Formula & Symmetry & System & Functional & Remark & Result & experiment \\
\hline
Y2AsSb & R-3m, rhombohedral & Hf at the Y position (HfY), site fraction 1/14 & DFT-PBEsol & - & substitution energy E_sub 1.29 eV & - \\
Mg2ScGe & P4/mmm, tetragonal & neutral antisite Mg on the Ge sublattice (MgGe), periodic cell with 32 atoms & DFT (r2SCAN) & - & average nearest-neighbor outward relaxation at the defect site 0.023 Å; maximum host-atom displacement Δr_max 0.105 Å & - \\
ScZrRuCo (110) & F-43m, cubic & 11.2 Å thin film & r2SCAN+rVV10 & - & electron work function 4.16 eV & - \\
Sc5Si3 & P6_3/mcm, hexagonal & Sn at the Sc position (SnSc) (15-fold site), site fraction 1/20 & HSE03 & - & electronic density of states near the Fermi level (within about 0.4 eV) 0.487 states/eV per atom & - \\
Ba2IrNiZn6 (11-20) & R-3m, rhombohedral & 9.9 Å thin film & hybrid DFT (HSE06) & doubtful: it includes the strain energy of another functional's geometry & surface energy σ 0.95 J/m² & - \\
La2Cu3AuAs4 & P-4m2, tetragonal & neutral antisite As on the Cu sublattice (AsCu) (4-fold site), periodic cell with 40 atoms & hybrid DFT (HSE06) & - & electronic density of states near the Fermi level (within about 0.4 eV) 0.237 states/eV per atom & - \\
Hf3Co2Cu3 & P31m & Rh substituting for Co, 1 in 6 & hybrid DFT (HSE06) & - & electronic density of states near the Fermi level (within about 0.4 eV) 0.410 states/eV per atom & - \\
orthorhombic perovskite LaGaO3 & - & Se at the O position (SeO) (site 2 of 2), site fraction 1/24 & GW (G0W0@PBE) & doubtful: the cells may differ in a second way, such as a distortion that only some of them made, so their differences needn't come from the stated change & theoretical widest band gap in the vicinity of the Fermi level 4.238 eV; theoretical energy gap between occupied and unoccupied states 4.238 eV & undoped LaGaO3 (orthorhombic perovskite, Pnma): band gap 4.4 eV \\
YPt2Al (10-10) & P6_3/mmc, hexagonal & 11.2 Å thin film & PET-OMAD-S (machine-learned potential) & - & surface energy σ 1.92 J/m² & - \\
Y6RuGa2 (10-10) & P-62m, hexagonal & 13.4 Å thin film & hybrid DFT (HSE06) & - & electronic density of states near the Fermi level (within about 0.2 eV) 0.704 states/eV per atom & - \\
Sn2WMo2S10 & Cm, monoclinic & 2D slab, 2 ML & DFT (LDA) & - & ionisation energy 5.87 eV & - \\
B20 RuGe & P2_13, cubic & - & hybrid DFT (HSE06) & - & theoretical widest band gap in the vicinity of the Fermi level 0.632 eV; theoretical energy gap between occupied and unoccupied states 0.632 eV & band gap 0.15 eV (B20 cubic, ceramic, electrical resistivity) \\
Cs2CaZn2Se4 & C2/m, monoclinic & - & vdW-DF-C09 & - & heat of formation -1.34 eV atom⁻¹ & - \\
CsRbK4O2Cl2 & P4/m, tetragonal & - & SCAN0 & - & atomic volume 28.4 Å^3/atom & - \\
In2Ga3P4As (100) & Imm2, orthorhombic & 4.0 Å thin film & hybrid DFT (HSE06) & - & theoretical E_gap 2.15 eV & - \\
Hf3RhCu2 & - & (110) slab, around 9 Å thick, {110} surface in the parent cubic setting, substitutional Au on the outermost Cu sites & hybrid DFT (HSE06) & - & electron work function 4.15 eV & - \\
Zn2SnGeW2O12 & P-3, trigonal & - & DFT-PBEsol & - & static εr 28.9 & - \\
Hf3ZrRu4 & Pmmm, orthorhombic & neutral antisite Zr on the Ru sublattice (ZrRu) (next to 4 Hf and 4 Zr), periodic cell with 32 atoms & DFT-PBEsol & - & electronic density of states near the Fermi level (within about 0.4 eV) 0.437 states/eV per atom & - \\
EuCo2Si2 & I4/mmm, tetragonal & - & HSE12 & - & theoretical E_gap 0.00 eV & band gap 0 eV (a metal, no gap) \\
BaNbP2O8 & P-3m1, trigonal & Si at the P position (SiP), 16.7% Si-doped & DFT (r2SCAN) & - & electronic density of states near the Fermi level (within about 0.4 eV) 0.340 states/eV per atom & - \\
WIr3 & - & (100) slab, ~9 Å slab cut parallel to the {0001} planes of the hexagonal parent structure & HISS & - & electronic density of states near the Fermi level (within about 0.2 eV) 0.436 states/eV per atom & - \\
Mo3WS8 & Imm2, orthorhombic & - & GW (G0W0@r2SCAN) & - & theoretical E_gap 1.35 eV & - \\
InAl3As2Sb2 (11-20) & R3m, rhombohedral & 6.4 Å thin film & DFT (r2SCAN) & - & surface energy σ 0.67 J/m² & - \\
PdF4 & Cmce & - & MS1 & - & electronic density of states near the Fermi level (within about 0.2 eV) 0.345 states/eV per atom & - \\
HfSe5 & Cmcm & - & DFT (LDA) & - & atomic volume 24.5 Å^3/atom & - \\
Ti5Ir6Zn & C2/m & neutral Zn-on-Ti antisite (site 3 of 3), 24-atom cell, from the pure elements & r2SCAN+D3(BJ) & - & defect formation enthalpy ΔHf 0.37 eV & - \\
CaLaPd2As2 (11-20) & P-3m1, trigonal & 4.3 Å thin film & DFT (r2SCAN) & - & electronic density of states near the Fermi level (within about 0.2 eV) 1.088 states/eV per atom & - \\
TaNbVW (110) & F-43m, cubic & 9.0 Å thin film & PET-OMat-S (machine-learned potential) & - & surface energy σ 2.36 J/m² & - \\
SrRu2IrGa4 & R-3m, rhombohedral & Ni at the Ir position (NiIr), site fraction 1/4 & DFT (r2SCAN) & - & cell parameter a 4.209 Å; lattice parameter c 27.67 Å; mean dopant–neighbour distance over the 8 closest atoms 2.556 Å; relative change in mean atomic volume -0.732 % & - \\
Sr4Zn & I4/mmm, tetragonal & - & DFT (r2SCAN) & - & electronic density of states near the Fermi level (within about 0.4 eV) 1.038 states/eV per atom & - \\
Mn10B4GaGe & I422, tetragonal & - & SCAN+rVV10 & - & net spin moment 1.30 μB/atom & - \\
In3SbS6 & P2_1/m, monoclinic & Hf at the Sb position (HfSb), site fraction 1/4 & DFT (r2SCAN) & - & cell parameter a 10.76 Å; lattice parameter b 3.861 Å; lattice parameter c 12.72 Å; mean dopant–neighbour distance over the 7 closest atoms 2.639 Å; relative change in mean atomic volume -0.505 % & - \\